formula & space group & case & theory & remark & result & expt. \\
\hline
RuAgCu2 & Pmm2 & - & DFT-PBEsol & - & lowest zone-center optical phonon frequency (negative if imaginary) 70.00 cm^-1; electron-phonon coupling parameter 0.333; conduction-electron mean free path at room temperature 9.139 nm & - \\
Hf2Ti2SSe7 & P3m1 & - & HSE06+D3(BJ) & - & calculated min. direct gap 0.666 eV & - \\
SrBeSbH & P3m1 & uniaxial strain ε = -1.5% along [0001] & SOGGA11 & without LO-TO splitting & highest phonon wavenumber at q = 0 (without LO–TO splitting) 1449 cm^-1 & - \\
GaAlSTe2 & Cc & - & PBEsol+D3 & - & ΔEf -0.51 eV atom⁻¹ & - \\
Ga2SeS & R3m & uniaxial strain ε = +0.5% along [1-100] & r²SCAN+D3(BJ) & without LO-TO splitting & highest phonon wavenumber at q = 0 (without LO–TO splitting) 348 cm^-1 & unstrained GaSe0.5S0.5 (alloy, layered hexagonal, P63/mmc): highest zone-centre phonon = 340 cm⁻¹ (Raman spectroscopy) \\
MgZn3Te3Se & Amm2 & - & DFT (LDA) & - & ΔEf -0.53 eV atom⁻¹ & - \\
Ir10NiAg & I4/mmm & - & DFT-r2SCAN & - & ΔEf 0.13 eV atom⁻¹ & - \\
Ti2ZrMo2 & R-3m & - & MACE-MPA-0 (machine-learned potential) & - & stiffness matrix element C44 56.93 GPa; polycrystalline Poisson's ratio ν (Hill average) 0.353; polycrystalline longitudinal sound velocity 5.377 km/s; transverse sound velocity vt of the polycrystalline aggregate 2.562 km/s; θD from the mean sound velocity 330.9 K & - \\
Ti2CSi & P63/mmc & +1.5% biaxial strain in the (0001) plane & DFT-PBEsol & - & lowest zone-center optical phonon frequency (negative if imaginary) 120.8 cm^-1 & - \\
RbGeO6I & P312 & - & WC & - & ΔEf -1.01 eV atom⁻¹ & - \\
AlGa2P2Sb & Cm & -2% biaxial strain in the (100) plane & TPSSh & - & calculated electronic band gap 1.08 eV & - \\
Sr2PtZnN & P4/mmm & - & DFT-HSE06 & - & bulk modulus B 62 GPa & - \\
SrMgCu2 & R3m & - & DFT-r2SCAN & - & DOS within ~0.2 eV of EF 0.472 states/eV per atom; ⟨vF⟩ 6.205 10⁵ m/s; direction-averaged ωp 5.191 eV; free-carrier plasma energy in the ab plane 5.780 eV; ⟨ρλ⟩ (orientational average) 14.28 10⁻¹⁶ Ω m²; basal-plane ρλ 12.21 10⁻¹⁶ Ω m² & - \\
Zn3Al2S5Se & R3 & (0001) plane strained biaxially by -1.5% & MACE-MPA-0 (machine-learned potential) & - & strain energy per atom 3.247 meV/atom; mean in-plane normal stress in the tension-positive convention -1.623 GPa & - \\
Rb4SeTe & R-3m & (11-20) plane strained biaxially by -3.6% & vdW-DF3-opt1 & - & strain energy per atom 8.738 meV/atom; mean in-plane normal stress in the tension-positive convention -0.880 GPa & - \\
Al2Ga2NAs3 & Pmm2 & - & optB88-vdW & - & ΔEf -0.45 eV atom⁻¹ & - \\